* ordered W0.5Mo0.5SSe (P-6m2, hexagonal): LDA (VWN) calculated E_g^dir 1.158 eV; vs measured: W0.5Mo0.5SSe (alloy, P63/mmc): optical gap 1.74 eV (nanostructure, UV-Vis absorbance)
* Ta6ZrSiC4 (P-6m2, hexagonal): MACE-MPA-0 (machine-learned potential) compression modulus 243 GPa
* CoMn (C2/m, monoclinic): DFT (PBE) ρ_calc 8.293 g/cm3, mean nearest-neighbour distance 2.444 Å, unit-cell parameter a 9.065 Å, lattice constant b 2.800 Å, unit-cell parameter c 8.080 Å, angle between the a and c axes of the conventional cell 117.2 °
* ordered Hf0.5Zr0.5NbO4 (Cm, monoclinic): MACE-MPA-0 (machine-learned potential) modulus of rigidity (Hill average) 34.31 GPa, E_Hill 95.08 GPa, Poisson's ratio from the Hill-averaged bulk and shear moduli 0.386, longitudinal sound velocity v_l (polycrystalline) 5.633 km s⁻¹, polycrystalline transverse sound velocity 2.429 km s⁻¹, Debye temperature from elastic constants 339.9 K
* Tl2As2SnS6 (P-3): DFT (PBE) formation energy -0.32 eV atom⁻¹
* Ti3Cr2Al2C3 (R-3m, rhombohedral): DFT (PBE) unit-cell parameter a 3.000 Å, unit-cell parameter c 46.62 Å
* BaCaRuO4 (I4mm), -2% biaxial strain in the (001) plane: CHGNet 0.3.0 (machine-learned potential) average volume per atom 14.3 Å^3/atom
* InScO3 (P63/mmc): SCAN calculated E_g^dir 2.641 eV